Computed values

Formula & Symmetry & measured & Theory & Remark & V/N [Å³/atom] \\
\hline
Pb2Sn2SeS3 & Fmm2 & - & PET-OMAD-S (machine-learned potential) & - & 25.5 \\
Y3LuN4 & Pm-3m & - & PET-MAD-S 1.6 (machine-learned potential) & - & 14.4 \\
W2SeTe3 & C2/m & - & rev-vdW-DF2 & - & 24.3 \\
AgSbO3 & R-3c & AgSbO3 (Fd-3m): volume 13.44 Å³/atom (298 K, diffraction) & DFT (PBE) & doubtful & 12.5 \\
K4Ta3NbS12 & R3m & - & PET-MAD-S 1.6 (machine-learned potential) & - & 23.3 \\
InGaSe2 & R3m & - & DFT-LDA & - & 25.9 \\
pyrite-type SnO2 & Pa-3 & SnO2 (P42/mnm): volume 11.97 Å³/atom (diffraction) & SevenNet-0 (machine-learned potential) & - & 11.6 \\
Cd2As3P & C2 & - & PET-OMAD-S (machine-learned potential) & - & 23.9 \\
AlGa3N4 & P1 & - & GFN1-xTB (tight binding) & - & 12.8 \\
Cd2SSe & R3m & - & Stillinger-Weber (force field) & - & 26.2 \\
zinc blende AlAs & F-43m & volume 22.67 Å³/atom (diffraction) & PET-MAD-S 1.6+D3(BJ) (machine-learned potential) & - & 22.6 \\
Na4ZrCO6 & C2 & - & PET-MAD-S 1.6 (machine-learned potential) & - & 14.1 \\
HfCoNiSi2 & I-4m2 & - & DFT (PBEsol) & - & 13.1 \\
LiLaVO4 & P4/nmm & - & PET-OMat-S (machine-learned potential) & - & 12.2 \\
FeMoSi2 & P21 & - & DFT (PBEsol) & - & 12.6 \\
Sr2ZrNbO6 & P4/m & - & DFT (PBE) & - & 13.9 \\
HfZr3 & P63/mmc & - & PET-MAD-S 1.6 (machine-learned potential) & - & 23.4 \\
SnGe & F-43m & - & DFT-LDA & - & 27.3 \\
In5P4As & R3m & - & PET-OMat-S (machine-learned potential) & - & 27.1 \\
Sr3ZrHf2O9 & Cmmm & - & r2SCAN meta-GGA & - & 14.0 \\
Al4InP3Sb2 & Cm & - & DFT (PBEsol) & - & 24.7 \\
PbCdSSe & P3m1 & - & r2SCAN meta-GGA & - & 25.0 \\
L10 NiFe & P4/mmm & volume 11.49 Å³/atom (diffraction) & DFT (PBEsol) & - & 10.8 \\
Al4P3As & R3m & - & PET-MAD-S 1.6 (machine-learned potential) & - & 21.1 \\
Nb3S2O2 & Pm & - & SevenNet-l3i5 (machine-learned potential) & - & 17.5 \\
VTaMoNbO8 & Cmm2 & - & CHGNet 0.3.0 (machine-learned potential) & - & 12.1 \\
Pt4NiPdSi3 & Pm & - & PET-OMat-S (machine-learned potential) & - & 14.2 \\
WTi3Se5S3 & P3m1 & - & rVV10 & - & 21.2 \\
β-HgS & F-43m & volume 25.05 Å³/atom (diffraction) & DFT (PBEsol) & - & 25.6 \\
AlInGa2O6 & R3 & - & DFT (PBEsol) & - & 10.1 \\
BaMoAsPO8 & Cm & - & PW91 & - & 15.0 \\
1T-HfS2 & - & - & optB88-vdW & - & 21.8 \\